Calculated properties

When Ag3Ge [Pm-3m] is calculated with PET-OMat-S (machine-learned potential), the average volume per atom is 17.9 A^3/atom.

As measured, unstrained AgAl (R-3m) has a volume of 17.18 Å³/atom (diffraction). When AgAl [Pmmn] (+2.4% biaxial strain in the (010) plane) is calculated with EAM (force field) (remark: doubtful: it relaxed to a cell whose proportions differ from the given one's by over 8%), the average volume per atom is 17.0 A^3/atom.

We ran PBE+D3(BJ) on ordered HfS0.4Se1.6 [P-3m1] (+3% biaxial strain in the (0001) plane) and found that its E(ε) − E(0) is 18.16 meV atom⁻¹ and its average in-plane stress (σ_xx + σ_yy)/2 (tensile > 0) is 3.949 GPa.

We ran WC on AuAg2Cu2In7 [P2] (-1% biaxial strain in the (001) plane) and found that its DOS near E_F (about ±0.4 eV) is 0.356 states/eV per atom.

We ran GGA-PBE on baddeleyite-type NbNO (+3% biaxial strain in the (001) plane, other dimensions held) (remark: doubtful) and found that its m_e* is 0.79 m_e.

When ordered Cd0.75Zn0.25S [P-43m] (at 3 GPa) is calculated with LDA, the lowest Γ-point phonon frequency excluding acoustic modes (imaginary reported as negative) is 48.25 cm^-1.

We ran LAK on Li2TaNbO6 [R3] (+1.6% biaxial strain in the (0001) plane) and found that its hole effective mass (harmonic mean over directions) is 2.145 m_e, its E(ε) − E(0) is 3.054 meV atom⁻¹ and its average in-plane stress (σ_xx + σ_yy)/2 (tensile > 0) is 3.451 GPa.

As measured, MgSiN2 (wurtzite-type superstructure, orthorhombic, Pna21) has a band gap of 5.6 eV (powder, X-ray absorption and emission spectroscopy). When MgSiN2 [P3m1] is calculated with GW (G0W0@LDA), the theoretical E_g is 2.93 eV.